First-principles data

Al$_{3}$NO$_{7}$ (space group R3m) | MACE-MPA-0 (machine-learned potential) | elastic constant C44: 55.94 GPa | Poisson's ratio (Hill average): 0.281 | longitudinal speed of sound in a polycrystal: 8.128 km/s | transverse speed of sound in a polycrystal: 4.490 km/s | elastic Debye temperature: 676.2 K
27H-SiC (space group P3m1) | HSE06 | volume: 10.3 Å³ per atom [experiment: SiC (R3m): volume = 10.33 Å³/atom (diffraction)]
NaAlSi (space group P4/nmm), -1% biaxial strain in the (001) plane | PBEsol | strain normal to the (001) plane: 0.571 %
AuCuFe$_{2}$O$_{4}$ (gold copper iron oxide) (space group P$\bar{6}$m2), using the AgCuFe$_{2}$O$_{4}$ cell parameters | r2SCAN (remark: doubtful: a control may not isolate what it is meant to, or may not be quite as described) | mean distance to the nearest neighbour: 1.928 Å | mean distance from the Au site to its 2 nearest neighbours: 2.029 Å
PdAuBi$_{2}$ intermetallic (space group P$\bar{3}$m1), under 2 GPa pressure | LDA | density of states within about 0.2 eV of the Fermi level: 0.425 states/eV per atom | mean Fermi velocity: 7.569 10⁵ m/s
HfNi$_{2}$Sb (hafnium nickel antimonide) (space group Fm$\bar{3}$m) | LDA (VWN) | density of states within about 0.2 eV of the Fermi level: 0.348 states/eV per atom | mean Fermi velocity: 6.415 10⁵ m/s
PbH$_{4}$ (lead hydride) (space group C2/c) | rev-vdW-DF2 | volume: 15.8 Å³ per atom
HfPdAg (space group I4mm), -0.5% uniaxial strain along [110] | PBEsol | density of states within about 0.2 eV of the Fermi level: 0.376 states/eV per atom | mean Fermi velocity: 5.243 10⁵ m/s | energy relative to the unstrained cell: 0.350 meV/atom | uniaxial stress, positive in tension: -1.242 GPa
Ba$_{2}$OTe (space group P4/nmm) | PBEsol | volume: 31.4 Å³ per atom [experiment: volume = 31.49 Å³/atom (200 K, diffraction)]
HfZrTi$_{2}$As$_{2}$ (hafnium zirconium titanium arsenide) (space group I4mm) | HSE06 | theoretical band gap: 0.00 eV
Ti$_{5}$Pt$_{3}$Ni$_{2}$Ge$_{5}$ (titanium platinum nickel germanide) (space group C2), under 5 GPa pressure | PBEsol | theoretical band gap: 0.71 eV
K3Ba6SbP2O3 (space group C2/m) | LDA | theoretical band gap: 0.44 eV
In$_{3}$Ga$_{2}$As$_{3}$Sb$_{2}$ (space group Imm2) | MACE-MPA-0 (machine-learned potential) (remark: without LO-TO splitting) | top optical phonon: 217 cm⁻¹
UCuP$_{2}$ (uranium copper phosphide) (space group I4/mmm), +3% biaxial strain parallel to (001) | PBEsol | theoretical band gap: 0.00 eV
Hf$_{2}$Zr$_{2}$S$_{7}$Se (space group P3m1), +2% axial strain in the [0001] direction | MACE-MPA-0+D3(BJ) (machine-learned potential) | energy relative to the unstrained cell: 1.101 meV/atom | uniaxial stress, positive in tension: 0.736 GPa
In$_{4}$ZrTe$_{4}$ (indium zirconium telluride) (space group P$\bar{1}$), -1% axial strain in the [001] direction | N12 | energy relative to the unstrained cell: 0.489 meV/atom | uniaxial stress, positive in tension: -0.429 GPa
C2F6Hg2O6S2 (space group P-1), at 6 GPa | r²SCAN+D3(BJ) (remark: without LO-TO splitting) | top optical phonon: 1269 cm⁻¹
Pt$_{5}$AlGe (platinum aluminum germanide) (space group P4/mmm) | r2SCAN | volume: 15.5 Å³ per atom
BaPbHf$_{2}$O$_{6}$ (barium lead hafnium oxide) (space group Pmm2) | vdW-DF-cx | mean electron mass: 0.94 electron masses
Hg$_{4}$Mg$_{2}$SeTe$_{5}$ (space group Cm) | LDA | theoretical band gap: 0.15 eV
monoclinic FeNbO$_{4}$ (space group P2/c), +2% (001) biaxial strain, out-of-plane dimension fixed | LDA+U | largest spin moment on one atom: 4.215 μB
HfZrTi2N4 (space group R3m), at 9 GPa | OFR2 | density of states within about 0.2 eV of the Fermi level: 0.336 states/eV per atom
Pb$_{2}$Sn$_{2}$HgS$_{5}$ (lead tin mercury sulfide) (space group Cm), Cm-ordered, unlike-pair fraction 62% | PBEsol | energy of formation: -0.42 eV per atom
MgZn$_{3}$Se$_{3}$Te (space group R3m) | r2SCAN | volume: 25.1 Å³ per atom
LaSbS (space group P4/nmm) | LDA | theoretical band gap: 0.00 eV
Pb5Se4Te (space group R3m) | PBEsol | energy of formation: -0.35 eV per atom
C$_{8}$O$_{4}$S$_{2}$ (space group Pca2$_{1}$) | TASK | theoretical band gap: 1.88 eV
LaPdSi2 (space group Cmcm), +2.25% biaxial strain in the (001) plane | CHGNet 0.3.0 (machine-learned potential) | energy relative to the unstrained cell: 5.772 meV/atom | mean in-plane stress, positive in tension: 2.101 GPa
C$_{3}$H$_{6}$N$_{8}$ (space group P$\bar{1}$), under 1 GPa pressure | r2SCAN | mean electron mass: 4.24 electron masses
Mo$_{3}$Cr$_{2}$C$_{2}$N$_{3}$ (space group I4mm) | PET-OMat-S (machine-learned potential) | lowest optical phonon at the zone centre (negative if imaginary): -99.79 cm⁻¹
MgV$_{2}$O$_{5}$ (magnesium vanadium oxide) (space group Cmcm), +2.4% axial strain in the [001] direction | PBEsol (remark: doubtful) | mean electron mass: 2.20 electron masses
Mn$_{3}$Fe$_{3}$Co$_{2}$Pd$_{2}$ intermetallic (space group P4mm) | PBEsol | density of states within about 0.2 eV of the Fermi level: 1.067 states/eV per atom | spin polarisation near the Fermi level: -1.20 % | largest spin moment on one atom: 3.346 μB